Simulation summary

formula; symmetry; system; method; result; measured
orthorhombic ScSI; Pmmn, #59; geometry: r2SCAN-rVV10; G0W0 from PBE; theoretical E_gap 3.24 eV; -
MnSO4; Cmcm; -; AM05; "unit-cell parameter a 5.290 Å; b-axis lattice constant 8.129 Å; lattice constant c 6.828 Å"; a = 5.267, b = 8.046, c = 6.848 Å (diffraction, on the paper's own axes)